rhombohedral C4 Hf6 N3 Nb1 [R3m, #160], biaxial ε∥ = -1%, (11-20) plane | DFT (PBEsol) | N(E) within ~0.4 eV of EF: 0.214 states/eV per atom | strain energy Es: 4.246 meV atom⁻¹ | mean in-plane stress (negative in compression): -5.927 GPa
trigonal ordered WSe0.75Te1.25 [P3m1, #156] | HSE06@PBE | theoretical Eg: 1.05 eV
Cs2Se [Pnma] | PET-OMAD-S (machine-learned potential) | volume per atom: 42.3 A^3/atom
hexagonal C2 Ga1 Nb1 [P63mc, #186] | DFT (PBEsol) | theoretical density: 5.910 g cm⁻³ | mean nearest-neighbor separation: 2.023 Å | unit cell dimension a: 3.437 Å | lattice parameter c: 10.25 Å | average distance from the Nb site to its 4 nearest neighbors: 2.041 Å
rhombohedral Mo1 Rh1 [R-3m, #166], biaxial ε∥ = -1%, (0001) plane | DFT (PBE) (remark: without LO-TO splitting) | highest optical phonon frequency at Γ: 186 cm^-1
tetragonal Hf2 O6 Pb1 Sr1 [P4/mmm, #123] | SevenNet-0 (machine-learned potential) | volume per atom: 14.3 A^3/atom
t-zirconium dioxide, biaxial ε∥ = -2.4%, (001) plane | DFT (PBE) | volume per atom: 11.0 A^3/atom [experimental value: unstrained ZrO2 (P42/nmc): volume = 11.16 Å³/atom (diffraction)]
Cd2SnCuO4 [P4mm] | r2SCAN+D3(BJ) | volume per atom: 13.7 A^3/atom
hexagonal ordered NaMg0.5Cd0.5 [P63/mmc, #194] | DFT (PBE) | N(E) within ~0.2 eV of EF: 0.506 states/eV per atom | Hill-averaged shear modulus GH: 8.46 GPa | aggregate Young's modulus Y (VRH): 22.22 GPa | second-order elastic constant C11: 38.42 GPa | second-order elastic constant C12: 18.97 GPa | second-order elastic constant C13: 10.38 GPa
antimony(III) telluride (Sb2Te3), atomically thin sheet | HSEsol | theoretical minimum direct energy gap: 1.121 eV
HgSnS3 [R-3] | LDA (VWN) | average electron effective mass: 0.07 m0
orthorhombic boron nitride (BN) [Fmm2, #42], biaxial ε∥ = +1.5%, (010) plane | GW (G₀W₀@PBE) | theoretical Eg: 4.83 eV [experimental value: unstrained BN (hexagonal, P63/mmc): band gap = 6.4 eV (approximate)]